Q: What does B3LYP+SOC give for In₆AlAs₇ [R3m]?
A: The calculated minimum direct band gap is 0.594 eV.

Q: What does HISS give for Ga5AlN6 [Cmmm] (-2% biaxial strain in the (001) plane)?
A: The calculated minimum direct band gap is 3.639 eV.

Q: What does PBE0 give for Bi2S2Te [C2/m]?
A: The calculated minimum direct band gap is 2.311 eV.

Q: What does GW (G0W0 from r2SCAN) give for ordered Hg₀.₂₅Zn₀.₇₅Se₀.₂₅Te₀.₇₅ [R3m]?
A: The calculated minimum direct band gap is 0.731 eV.

Q: What does DSH give for AlBN2 [Pmc21]?
A: The calculated minimum direct band gap is 6.767 eV.

Task: estimate the HSE result for AgAlO2 [I-42d].
Answer: calculated minimum direct band gap 2.644 eV

In the lab, ZnSiAs2 (chalcopyrite, I-42d) at ambient pressure shows a smallest direct gap of 2.12 eV (300 K, A transition, pseudodirect material).
Task: estimate the evGW0@PBEsol result for chalcopyrite zinc silicon arsenide [I4̄2d] (at a pressure of 6 GPa).
Answer: calculated minimum direct band gap 1.329 eV

Task: estimate the HSE result for LiTaO2 [P63/mmc].
Answer: calculated minimum direct band gap 2.702 eV

Experimentally, unstrained SnO (P4/nmm) has a smallest direct gap of 2.27 eV.
Q: What does mBEEF give for stannous oxide [Pmn2₁] (+1% biaxial strain parallel to (001))?
A: The calculated minimum direct band gap is 2.497 eV.

Q: What does sX-LDA give for GaBNAs [Amm2] (in the unit cell of AlBNAs)?
A: The calculated minimum direct band gap is 2.197 eV.

Task: estimate the TASK result for Na2AuCuSe2 [C2/m].
Answer: calculated minimum direct band gap 1.835 eV

Task: estimate the HSE result for spinel ZnGa2O4 [Fd-3m] (at 1.5 GPa).
Answer: calculated minimum direct band gap 4.610 eV

Q: What does HISS give for CaPdSb2O6 [R3] (on the lattice of CaPdBi2O6)?
A: The calculated minimum direct band gap is 2.633 eV.

In the lab, SiO2 (P42/mnm) shows an optical gap of 8.75 eV (single crystal, 290 K, optical absorption threshold).
Task: estimate the HSE result for fluorite-type silicon dioxide [Fm3̄m].
Answer: calculated minimum direct band gap 3.589 eV

Q: What does sX-LDA give for CdLa₂SiO₆ [R3̄]?
A: The calculated minimum direct band gap is 5.706 eV.

Task: estimate the GW (G0W0 from r2SCAN) result for ordered NaBeAs₀.₂₅P₀.₇₅ [I4mm] (at a pressure of 9 GPa).
Answer: calculated minimum direct band gap 2.622 eV